First-principles data

Task: estimate the PBEsol result for monoclinic CrV2Te4 (Cm, #8).
Answer: density 7.482 g/cm^3, average nearest-neighbor distance 2.640 angstrom, lattice constant a 13.82 angstrom, length of lattice vector b 3.621 angstrom, unit-cell parameter c 6.583 angstrom and conventional unit-cell parameter β 116.4 deg

Q: What does MACE-MPA-0 (machine-learned potential) give for rhombohedral AgAu3Ga4O8 (R-3m, #166)?
A: The formation enthalpy is -1.31 eV per atom.

Q: What does HSE06 give for monoclinic HgZn4S2Te3 (Cm, #8) (-2.25% (001) biaxial strain)?
A: The calculated band gap is 1.46 eV.

Q: What does r²SCAN+D3(BJ) give for AuAsS (Pca21)?
A: The cell volume per atom is 21.8 Å³/atom.

Q: What does HSE06 give for La5Cd2Sn (I4/mcm) (-3.6% biaxial strain in the (001) plane, other dimensions held)?
A: The electronic density of states near the Fermi level (within about 0.4 eV) is 0.976 states/eV per atom, the ΔE vs. the undeformed cell is 26.86 meV/atom and the ⟨σ_∥⟩ (tension positive) is -3.876 GPa.

Q: What does r2SCAN give for cubic CrPd12 (Im-3, #204) (remark: not the ground state)?
A: The net magnetic moment μ is 0.04 Bohr magnetons per atom.

Task: estimate the RPA@r²SCAN result for ZrPtPb (F-43m).
Answer: formation enthalpy -0.82 eV per atom

Q: What does PBEsol give for RbLiHfF6 (P312)?
A: The C33 is 35.81 GPa, the C44 is 12.93 GPa, the Poisson's ratio (Voigt–Reuss–Hill average) is 0.304, the isotropic aggregate V_P is 3.172 km/s, the polycrystalline transverse sound velocity is 1.683 km/s and the Debye characteristic temperature from elastic data is 218.1 K.

Task: estimate the PBEsol result for orthorhombic TiVCu (Cmmm, #65).
Answer: bulk modulus B_0 152 GPa

Q: What does r2SCAN give for Sn2Si4C3Ge3 (Pmm2)?
A: The electronic density of states near the Fermi level (within about 0.4 eV) is 0.040 states/eV per atom.

Q: What does MACE-MPA-0 (machine-learned potential) give for B-tantalum(V) oxide (C2/c, #15)?
A: The cell volume per atom is 12.4 Å³/atom.
As measured, Ta2O5 (Pmmm) has a volume of 12.73 Å³/atom (diffraction).

Q: What does HSE06 give for trigonal Zr2Ni12Si7 (P-3, #147) (remark: doubtful: it includes the strain energy of another functional's geometry)?
A: The formation enthalpy is -0.68 eV per atom.

Q: What does WC give for cubic MgCoIrSn (F-43m, #216) (constrained to the MgRuIrSn lattice)?
A: The net magnetic moment μ is 0.11 Bohr magnetons per atom.

Q: What does r2SCAN give for cubic dicesium uranium hexabromide (Cs2UBr6) (Fm-3m, #225) (remark: doubtful: the cells may be in different spin or electronic states, so their differences needn't come from the stated change)?
A: The formation enthalpy is -1.99 eV per atom.

Q: What does HSEsol give for tetragonal Bi2Se2Te (I4/mmm, #139)?
A: The cell volume per atom is 29.0 Å³/atom.
Measurements on Bi2Se2Te (R-3m) find a volume of 29.43 Å³/atom (diffraction).

Task: estimate the optB88-vdW result for hexagonal tin monocarbide (SnC) (P6_3mc, #186) (under uniaxial strain of +1.6% in the [11-20] direction, other dimensions fixed).
Answer: direction-averaged hole mass m_h (harmonic mean) 0.236 m_0, ΔE vs. the undeformed cell 3.097 meV/atom and uniaxial stress (tension positive) 3.656 GPa

Q: What does PBEsol give for trigonal Nb2TiWC4 (P3m1, #156) (remark: doubtful: the cell is unstable against strain in DFT)?
A: The C11 is 302.3 GPa, the C12 is 335.9 GPa, the C13 is 82.71 GPa, the C33 is 237.0 GPa and the C44 is 74.24 GPa.

Task: estimate the r²SCAN+D3(BJ) result for monoclinic Hf2Ti2SnS10 (C2/m, #12) (at a pressure of 6 GPa).
Answer: distance from Sn to its farthest first-shell neighbor 2.549 angstrom and volume strain ε_V -10.87 %

Task: estimate the BEEF-vdW result for trigonal ZrHfSnSe6 (P3m1, #156).
Answer: isotropic shear modulus μ (Hill approximation) 13.46 GPa, Hill-averaged Young's modulus 33.20 GPa, C11 95.23 GPa, C12 19.69 GPa and C13 3.69 GPa

Q: What does r2SCAN give for tetragonal TiCo4Ge3 (I4/mmm, #139) (at a pressure of 9 GPa) (remark: doubtful)?
A: The cell volume per atom is 11.7 Å³/atom.

Task: estimate the r²SCAN+rVV10 result for SiH3Cl (Cmc21).
Answer: average electron effective mass 0.73 m_0

Q: What does G0W0+BSE give for triclinic C6H2B2Cl2Se4 (P-1, #2) (at a pressure of 2 GPa)?
A: The binding energy of the lowest Q = 0 exciton is 0.786 eV, the lowest bright exciton energy is 3.609 eV and the index of refraction at 589 nm (excitons included) is 2.128.

Task: estimate the HISS result for monoclinic Cr3W6Mo2 (C2/m, #12).
Answer: cell volume per atom 14.6 Å³/atom

Task: estimate the N12 result for orthorhombic Lu2Al3P3S3 (Pmm2, #25).
Answer: average electron effective mass 0.42 m_0

Q: What does LDA give for tetragonal BaSb4O6 (P4/mmm, #123) (remark: doubtful: it includes the strain energy of another functional's geometry)?
A: The formation enthalpy is -1.55 eV per atom.

Task: estimate the r²SCAN+rVV10 result for trigonal CsAgRuCl6 (P312, #149) (remark: doubtful: it includes the strain energy of another functional's geometry).
Answer: formation enthalpy -1.08 eV per atom

Task: estimate the PET-MAD-S 1.6 (machine-learned potential) result for monoclinic Bi2InS4I (C2/m, #12).
Answer: isotropic shear modulus μ (Hill approximation) 18.69 GPa, Hill-averaged Young's modulus 45.90 GPa, Poisson's ratio (Voigt–Reuss–Hill average) 0.228, isotropic aggregate V_P 2.969 km/s, polycrystalline transverse sound velocity 1.762 km/s and Debye characteristic temperature from elastic data 193.2 K

Task: estimate the PET-OMat-S+D3(BJ) (machine-learned potential) result for trigonal CaMn2O8 (P-3m1, #164) (remark: without LO-TO splitting).
Answer: highest Γ-point phonon frequency 1005 cm-1

Task: estimate the SCAN0 result for monoclinic NiPdSn2S6 (Cm, #8).
Answer: calculated direct gap E_g,dir 3.257 eV

Q: What does WC give for cubic Ca2BiTaO6 (Fm-3m, #225) (remark: doubtful: it includes the strain energy of another functional's geometry)?
A: The formation enthalpy is -2.33 eV per atom.

Q: What does r2SCAN give for FeCuC5N6O (I4mm) (+1.6% biaxial strain in the (110) plane)?
A: The cell volume per atom is 20.1 Å³/atom.

Task: estimate the r2SCAN result for trigonal Rh2In2Sn (P-3m1, #164).
Answer: bulk modulus B_0 136 GPa